Simulation summary

PBEsol gives ScAgZnAl in F-43m, #216 (remark: without LO-TO splitting) a top zone-centre optical mode of 242 1/cm.
PBEsol predicts that ZrAgAu4 in F-43m (remark: without LO-TO splitting) has a top zone-centre optical mode of 258 1/cm.
r2SCAN gives AgRb2VO4 in I-42m, #121 (at p = 2.5 GPa) (remark: without LO-TO splitting) a top zone-centre optical mode of 824 1/cm.
vdW-DF-cx predicts that Rb4AuBr3 in Cmmm, #65 (using the Cs4AuBr3 cell parameters) (remark: without LO-TO splitting) has a top zone-centre optical mode of 84 1/cm.
r2SCAN predicts that PdNiGe in P4/nmm, #129 ((110) plane strained biaxially by +0.75%) (remark: without LO-TO splitting) has a top zone-centre optical mode of 292 1/cm.
PET-OMat-S (machine-learned potential) gives CsAgHfF6 in P312, #149 (+6.75% shear, axes [1-100] and [11-20]) (remark: without LO-TO splitting) a top zone-centre optical mode of 558 1/cm.
HSE06 gives ordered Ga0.5Al0.5BP2 in Amm2, #38 ((001) plane strained biaxially by -2%) (remark: without LO-TO splitting) a top zone-centre optical mode of 715 1/cm.
PET-OMAD-S (machine-learned potential) predicts that behierite (BTaO4) (remark: without LO-TO splitting) has a top zone-centre optical mode of 975 1/cm.
rVV10 predicts that PbP in C2/m (remark: without LO-TO splitting) has a top zone-centre optical mode of 431 1/cm.
r2SCAN gives Ca2SnGeSe4 in P2/m (-2.25% biaxial strain in the (001) plane, other dimensions held) (remark: without LO-TO splitting) a top zone-centre optical mode of 234 1/cm.
PET-OMat-S (machine-learned potential) predicts that TiTa2Nb3N6 in P3m1, #156 (remark: without LO-TO splitting) has a top zone-centre optical mode of 642 1/cm.
PBEsol gives SrAg2S2 in I41/amd (+2% uniaxial strain along [110], other dimensions held) (remark: without LO-TO splitting) a top zone-centre optical mode of 347 1/cm.
HSE06 predicts that KRhSe2 in R3m (remark: without LO-TO splitting) has a top zone-centre optical mode of 248 1/cm.
PBEsol predicts that kesterite-type CZGS ((100) plane strained biaxially by +1%) (remark: without LO-TO splitting) has a top zone-centre optical mode of 359 1/cm.
r2SCAN gives magnesium orthostannate in C2/m, #12 (remark: without LO-TO splitting) a top zone-centre optical mode of 708 1/cm.
HSE06 gives Ru2Pt in Immm, #71 (remark: without LO-TO splitting) a top zone-centre optical mode of 213 1/cm.
SevenNet-0 (machine-learned potential) gives YScN2 in C2/m, #12 (remark: without LO-TO splitting) a top zone-centre optical mode of 636 1/cm.
PBEsol gives Cr2In in I4/mmm, #139 (remark: without LO-TO splitting) a top zone-centre optical mode of 345 1/cm.
HSE06 gives Ta5Fe in P4/mmm, #123 (remark: without LO-TO splitting) a top zone-centre optical mode of 230 1/cm.
r2SCAN gives ordered In2Sb0.5P0.5Bi in I-4, #82 (remark: without LO-TO splitting) a top zone-centre optical mode of 289 1/cm.
r2SCAN gives PtNi2Pb in I-4m2 (remark: without LO-TO splitting) a top zone-centre optical mode of 184 1/cm.
PBEsol gives MgSiO3 in Ibam (+3.38% shear strain between [001] and [010]) (remark: without LO-TO splitting) a top zone-centre optical mode of 1093 1/cm. Experiment gives unstrained MgSiO3 (R-3) a highest zone-centre phonon of 802 cm⁻¹ (powder, 293 K, Raman spectroscopy).
HSE06 gives Co2HfSi2 in I4/mmm, #139 (+2% equibiaxial strain in (110), other strain components zero) (remark: without LO-TO splitting) a top zone-centre optical mode of 489 1/cm.
rev-vdW-DF2 predicts that ordered Ga0.25Al0.75P0.75Sb0.25 in P3m1, #156 (remark: without LO-TO splitting) has a top zone-centre optical mode of 432 1/cm.